DFT results

[DFT-r2SCAN] YPt₄In₄ (#194): crystal density = 12.17 g/cm³, decomposition energy (negative if stable) = -6 meV per atom, cohesion energy = 4.87 eV/atom, DOS at the Fermi level = 0.37 per eV per atom
[r²SCAN+rVV10] SrCd3O4 (Pm-3m): crystal density = 7.32 g/cm³, cohesion energy = 3.85 eV/atom
[r²SCAN+rVV10] tetraarsenic triselenide (As₄Se₃) (#62), (012) surface plane (remark: perhaps lowered by a distortion): γ_surf = 0.2 J m-2
[HSEsol] barium digermanate (BaGe₂O₅) (#64): formation energy = -2.2 eV/atom
[DFT-r2SCAN] hashemite (barium chromate): volume per atom = 15 Å³ per atom; vs lab value: volume = 15.38 Å³/atom (diffraction)
[the study of doping limits (r²SCAN+rVV10, against HSE06's band edges)] NaInS2 (R-3m): n-type pinning energy below the CBM = 0.14 eV, E_F − E_V at the p-type doping limit = 0.50 eV
[r²SCAN+rVV10] tetraarsenic pentasulfide (As₄S₅) (#11), (100) surface plane: γ_surf = 0.2 J m-2
[RPBE] ScCo₆As₄ (202̄1) (#187): DFT-RPBE adsorption energy E_ads of H = -0.81 eV, DFT-RPBE adsorption energy E_ads of O = -1.03 eV, RPBE adsorption energy difference E_ads(H) − E_ads(O) = 0.22 eV
[DFT-r2SCAN] Lu₂Ru₂O₇ (#227), potassium interstitial (remark: with one Lu atom pushed out of its site): partial atomic volume of a single added K atom = 25.5 Å3
[DFT-HSE06] BeSiP2 (I-42d): volume per atom = 17 Å³ per atom
[DD-r²SCANH] L21 Fe₂TiSi: bandgap difference (lowest direct − fundamental, DD-r2SCANH) = 0.04 eV
[DFT-r2SCAN] AlZr₄N₃ (#194), neutral vacant aluminum site, Al-rich: defect formation enthalpy ΔH_f = 2.9 eV
[DFT-r2SCAN] Y5Ge6 (Cmmm): magnetization M = 0.0 μB per atom
[DFT-r2SCAN] Ta₇Nb₈IrC₁₆ (#2): modulus of elasticity in shear = 199 GPa, Young's modulus = 492 GPa
[r²SCAN+rVV10] Ba2GeP2 (P21/c): formation energy = -1.1 eV/atom
[DFT-r2SCAN] Ce2Cu2Zn (C2/m): crystal density = 7.53 g/cm³, decomposition energy (negative if stable) = 17 meV per atom, cohesion energy = 3.62 eV/atom, DOS at the Fermi level = 1.18 per eV per atom